{"compound": "B2 FeAl", "system": "+0.8% biaxial strain in the (001) plane", "method": "PBE", "volume [Å³/atom]": 12, "experiment": "unstrained FeAl (Pm-3m): volume = 12.32 Å³/atom (diffraction)"}
{"compound": "LaYRu6Si4", "space_group": "Pmmm, #47", "system": "-1% biaxial strain in the (010) plane", "method": "PET-OMat-S (machine-learned potential)", "volume [Å³/atom]": 16}
{"compound": "TaVO5", "space_group": "Cmmm", "method": "CHGNet 0.3.0 (machine-learned potential)", "volume [Å³/atom]": 18, "experiment": "TaVO5 (Pnma): volume = 16.19 Å³/atom (diffraction)"}
{"compound": "niggliite (PtSn)", "method": "LDA", "volume [Å³/atom]": 20, "experiment": "volume = 19.91 Å³/atom (diffraction)"}
{"compound": "GeO2", "space_group": "P63/mmc, #194", "method": "PW91", "volume [Å³/atom]": 22, "experiment": "GeO2 (P42/mnm): volume = 9.26 Å³/atom (diffraction)"}
{"compound": "Hf5N5O2", "space_group": "C2/m, #12", "system": "-1% uniaxial strain along [010]", "method": "r2SCAN", "volume [Å³/atom]": 11}
{"compound": "Ce", "space_group": "Fm-3m", "system": "started as fcc", "method": "PET-OMat-S (machine-learned potential)", "volume [Å³/atom]": 26, "experiment": "Ce (P63/mmc): volume = 34.38 Å³/atom (diffraction)"}
{"compound": "Cs2LiAsI6", "space_group": "P4/mmm, #123", "method": "PBE", "volume [Å³/atom]": 43}
{"compound": "In", "space_group": "P63/mmc", "method": "PET-OMat-S (machine-learned potential)", "volume [Å³/atom]": 28, "experiment": "In (I4/mmm): volume = 26.14 Å³/atom (diffraction)"}
{"compound": "InGaAlAs3", "space_group": "P3m1, #156", "method": "MACE-MPA-0 (machine-learned potential)", "volume [Å³/atom]": 25}
{"compound": "TiCrMn", "space_group": "Amm2, #38", "method": "PBE", "volume [Å³/atom]": 13}
{"compound": "Ni3Fe", "space_group": "C2/m", "system": "-0.5% biaxial strain in the (001) plane", "method": "revPBE", "volume [Å³/atom]": 11, "experiment": "unstrained Ni3Fe (Pm-3m): volume = 11.14 Å³/atom (diffraction)"}
{"compound": "CsPbIF2", "space_group": "P4/mmm, #123", "method": "r2SCAN", "volume [Å³/atom]": 33}
{"compound": "ZrW2MoN4", "space_group": "P3m1, #156", "system": "+1% uniaxial strain along [11-20]", "method": "r2SCAN", "volume [Å³/atom]": 11}
{"compound": "MoRu3", "space_group": "P63/mmc, #194", "method": "r2SCAN", "volume [Å³/atom]": 14}
{"compound": "InAlPSb", "space_group": "R3m", "system": "+1% biaxial strain in the (0001) plane", "method": "r2SCAN+D3(BJ)", "volume [Å³/atom]": 27}